| Compound | Symmetry | System | measured | Theory | Remark | Result |
|---|---|---|---|---|---|---|
| ordered W₀.₅Mo₀.₅N | #164 | - | - | DFT-PBE | - | lattice constant a 2.859 Å; lattice constant c 5.745 Å; density 12.57 g/cm³; mean distance to the nearest neighbour 2.185 Å; shortest distance from N to its first shell of neighbours 2.182 Å; longest distance from N to its first shell of neighbours 2.194 Å |
| PdNiSi2 | Pmn21 | - | - | DFT-r2SCAN | - | volume 13 Å³ per atom |
| SbI3 | - | sheet, +1.6% biaxial strain in its plane | - | DFT-r2SCAN | - | mean distance to the nearest neighbour 3.048 Å; height between the outermost atoms 3.519 Å; shortest distance from Sb to its first shell of neighbours 3.048 Å; longest distance from Sb to its first shell of neighbours 3.048 Å |
| zircon (ZrSiO₄) | - | -1.5% (100) biaxial strain | - | rev-vdW-DF2 | - | calculated smallest direct gap 4.755 eV |
| ordered WGe₀.₂₅Si₁.₇₅ | #38 | under 2 GPa | - | DFT-r2SCAN | - | density of states within about 0.4 eV of the Fermi level 0.103 states/eV per atom |
| LiPSe₂ | #8 | - | - | DFT-HSE06 | - | calculated band gap 0.5 eV |
| cubic barium metatitanate | - | ε_biax = +1.6% in the (001) plane, all other strains zero | unstrained BaTiO3 (Pm-3m): band gap 3.41 eV (thermal gap from high-temperature equilibrium conductivity (above 600 C), conductivity minimum vs PO2) | RPBE | - | calculated band gap 1.7 eV |
| BaFe₂PbO₆ | #123 | - | - | DFT-PBEsol | - | magnetic moment 0.7 μB per atom |
| schiavinatoite (BNbO₄) | - | - | - | DFT-PBEsol | - | lowest optical phonon at the zone centre (negative if imaginary) 140.7 cm⁻¹; mean electronic relative permittivity 5.926; long-wavelength refractive index (mean over directions) 2.434; birefringence (extraordinary less ordinary index) -0.027 |
| baddeleyite (zirconium(IV) oxide) | - | - | volume 11.72 Å³/atom (diffraction) | rigid-ion Morse (force field) | - | volume 12 Å³ per atom |
| NiHgF₃ | #221 | - | - | MACE-MPA-0 (machine-learned potential) | without LO-TO splitting | highest zone-center phonon 402 cm⁻¹ |
| ordered Sn₀.₅Ge₀.₅O₂ | #12 | - | - | SevenNet-0 (machine-learned potential) | - | volume 21 Å³ per atom |
| carbon dioxide | #119 | - | - | DFT (LDA) | - | hole mass (harmonic mean over directions) 2.012 m_e |
| Ba₂AuSbS₄ | #47 | under 1.5 GPa | - | DFT-PBE | doubtful: it relaxed to a cell whose proportions differ from the given one's by over 8% | density of states within about 0.2 eV of the Fermi level 0.115 states/eV per atom |
| Rb₂CaH₄ | #139 | -1% (110) biaxial strain | - | DFT-r2SCAN | - | strain normal to the (110) plane 0.486 % |
| SiPCl | #1 | uniaxially strained by +1.6% along [001], zero transverse strain | - | PBEsol+D3(BJ) | - | hole mass (harmonic mean over directions) 0.371 m_e |